## Nb2C [No. 164], uniaxial strain ε = -1.2% along [0001]
MS1 results
average DOS within approximately ±0.2 eV of the Fermi level: 0.394 states/eV per atom
average vF: 3.243 10⁵ m/s
E_strain: 2.569 meV/atom
applied uniaxial stress (σ > 0 for tension): -4.721 GPa

## Ta2CB [No. 164], lattice parameters set to Ta2CN values
DFT (r2SCAN) results
average DOS within approximately ±0.2 eV of the Fermi level: 0.614 states/eV per atom

## KCdSb [P63/mmc]
DFT (PBEsol) results
incompressibility: 24 GPa

## GdTlS2 [R-3m]
PET-OMat-S (machine-learned potential) results
volume per atom: 27 A^3/atom

## V4Ni [No. 12], biaxial ε∥ = -1.5%, (001) plane
MS-B86bl results
average DOS within approximately ±0.2 eV of the Fermi level: 1.160 states/eV per atom

## Rh3Al [No. 127]
hybrid DFT (HSE06) results
calculated bandgap: 0.0 eV

## Cl [Cmce]
HSE06+D3 results
lattice constant a: 6.757 angstrom
unit-cell edge length b: 4.434 angstrom
c lattice constant: 8.433 angstrom
ρ_calc: 1.864 g/cc
nearest-neighbor distance averaged over all atoms: 1.971 angstrom
smallest first-neighbour distance of chlorine: 1.971 angstrom
observed: a = 6.24, b = 4.48, c = 8.26 Å (113 K, diffraction, on the paper's own axes), density = 2.09 g/cm³ (solid, 113 K, macroscopic)

## Sr2IrRhN2 [No. 47]
DFT (r2SCAN) results
formation energy from the elements: -0.7 eV atom⁻¹

## ordered HgSn0.5Ge0.5As0.5P1.5 [No. 1]
DFT (r2SCAN) results
formation energy from the elements: 0.0 eV atom⁻¹

## BaZnO2 [No. 152], uniaxial strain ε = -2.4% along [0001]
DFT (r2SCAN) results
volume per atom: 17 A^3/atom
observed: unstrained BaZnO2 (P3121): volume = 17.00 Å³/atom (diffraction)

## Ag2Cu5Al [No. 139]
HSE12s results
average DOS within approximately ±0.2 eV of the Fermi level: 0.172 states/eV per atom

## Cs2Li2OIBr [No. 107]
DSH results
calculated min. direct gap: 4.728 eV

## LiHIBr [Cm]
DFT (r2SCAN) results
mean electronic dielectric constant ε∞: 2.940
n_avg (long-wavelength limit, mean over directions): 1.715

## delafossite PdCoO2 [R-3m], +0.5% uniaxial strain along [0001]
DFT (r2SCAN) results
average lateral strain: -0.142 %

## BaPdP [No. 194]
DFT (r2SCAN) results
basal-plane resistivity due to electron-phonon scattering at 300 K: 22.37 μΩ·cm
EPC constant λ: 0.490
mean free path of electrons at 300 K: 5.830 nm

## Sc2CrMn2Fe [No. 12]
rVV10 results
remark: doubtful
average DOS within approximately ±0.2 eV of the Fermi level: 0.960 states/eV per atom
spin polarisation near the Fermi level: -29.24 %
largest single-site spin moment (m_max): 2.173 Bohr magnetons

## B2 ScRu [Pm-3m]
hybrid DFT (HSE06) results
average DOS within approximately ±0.4 eV of the Fermi level: 0.525 states/eV per atom
ω_max(Γ) of the simulation cell: 261.8 cm^-1

## B2PAs [P-4m2], -3.6% uniaxial strain along [100]
GFN1-xTB (tight binding) results
calculated min. direct gap: 1.412 eV

## CoAu5 [No. 65]
r2SCAN+rVV10 results
remark: not the ground state
magnetization M: 0.3 μB per atom

## HfMnAu4 [No. 12]
DFT (r2SCAN) results
wavenumber of the lowest-lying optical phonon at the Brillouin zone centre (negative if imaginary): 65.47 cm^-1

## SrMg2Rh [R3m]
SevenNet-l3i5 (machine-learned potential) results
wavenumber of the lowest-lying optical phonon at the Brillouin zone centre (negative if imaginary): 78.91 cm^-1

## Rb2PdF5 [No. 123], +2.4% equibiaxial strain in (100), other strain components zero
DFT (PBEsol) results
average DOS within approximately ±0.2 eV of the Fermi level: 0.072 states/eV per atom
E_strain: 5.319 meV/atom
average of the two in-plane principal stresses (tension taken as positive): 1.719 GPa

## LiScAlBiO6 [No. 146], uniaxial strain ε = -1.5% along [1-100]
DFT (PBEsol) results
volume per atom: 11 A^3/atom

## In2Ga3N5 [R3m]
DFT (PBEsol) results
volume per atom: 13 A^3/atom